Simulation summary

GaSe, sheet, two layers, parallel, Se over Se | r2SCAN+D3(BJ) | calculated bandgap energy: 2.16 eV
MoS2Se2W (space group No. 187), m/n superlattice, m = 2, n = 2 | optB86b-vdW | calculated bandgap energy: 0.61 eV; vs lab value: MoS2Se2W (alloy, P63/mmc): optical gap 1.74 eV (nanostructure, UV-Vis absorbance)